First-principles data

compound  space group  case  theory  remark  result  observed
TeO₂ (tellurium(IV) oxide)  P2₁2₁2₁  -  HSE  -  theoretical largest energy gap near the Fermi level 4.238 eV; theoretical energy gap between occupied and unoccupied states 4.238 eV  TeO2 (P41212): band gap 3.58 eV (powder, 295 K, diffuse reflectance)
In₃Ga₅Te₄Se₄  Pm  neutral antisite In on the Ga sublattice (InGa) (next to 1 Ga and 3 Se), 32-atom cell  PBE0+SOC  -  theoretical largest energy gap near the Fermi level 1.753 eV; theoretical energy gap between occupied and unoccupied states 1.753 eV  -
CsPbI₃ (caesium lead iodide)  Cmcm  neutral antisite I on the Pb sublattice (IPb), 30-atom cell  LDA  doubtful: the cell, or its vacuum, may be too small for this result  theoretical largest energy gap near the Fermi level 1.104 eV  -
ordered ZnS₀.₇₅Te₀.₂₅  Cm  -  GW (G0W0 from PBEsol)  -  theoretical largest energy gap near the Fermi level 1.811 eV; theoretical energy gap between occupied and unoccupied states 1.811 eV  -
BaAu₂SnS₄  I222  -  DD-r2SCANH  -  theoretical largest energy gap near the Fermi level 2.111 eV; theoretical energy gap between occupied and unoccupied states 2.111 eV  -
LiBaInCl₆  P312  -  DD-PBE0  -  theoretical largest energy gap near the Fermi level 6.825 eV; theoretical energy gap between occupied and unoccupied states 6.825 eV  -
monoclinic Y2O3  C2/m  Ta substituting for Y (site 2 of 3), 1 in 18  HSE  -  theoretical largest energy gap near the Fermi level 4.249 eV; theoretical energy gap between occupied and unoccupied states 0.985 eV; net spin magnetic moment per cell 2 Bohr magnetons; largest local magnetic moment (spin contribution) 1.071 Bohr magnetons  undoped Y2O3 (Ia-3): band gap 5.6 eV (approximate)
Ga₅AlNP₅  Pm  -  GW (G0W0 from r2SCAN)  -  theoretical largest energy gap near the Fermi level 1.155 eV; theoretical energy gap between occupied and unoccupied states 1.155 eV  -
cubic barium metastannate  Pm3̄m  Na on the Sn site (NaSn), 1 in 8  HSE  -  theoretical largest energy gap near the Fermi level 3.026 eV; theoretical energy gap between occupied and unoccupied states 0.065 eV; net spin magnetic moment per cell 3 Bohr magnetons; largest local magnetic moment (spin contribution) 0.294 Bohr magnetons  undoped BaSnO3 (cubic perovskite, Pm-3m): band gap 2.95 eV (single crystal, optical transmission)
MgYGaS₄  Imma  neutral antisite Mg on the Ga sublattice (MgGa), 28-atom cell  HSE  -  theoretical largest energy gap near the Fermi level 1.601 eV; theoretical energy gap between occupied and unoccupied states 0.000 eV  -
Cd6HgSeTe6  R3m  neutral Te vacancy (site 1 of 6), 42-atom cell  r²SCAN  -  theoretical largest energy gap near the Fermi level 0.524 eV; theoretical energy gap between occupied and unoccupied states 0.524 eV  -
wurtz-kesterite Ag₂ZnSiS₄  -  Ge on the Si site (GeSi), 1 in 4  DD-RSH-CAM  -  theoretical largest energy gap near the Fermi level 3.321 eV; theoretical energy gap between occupied and unoccupied states 3.321 eV  undoped Ag2ZnSiS4 (monoclinic, Pc): band gap 3.28 eV (direct)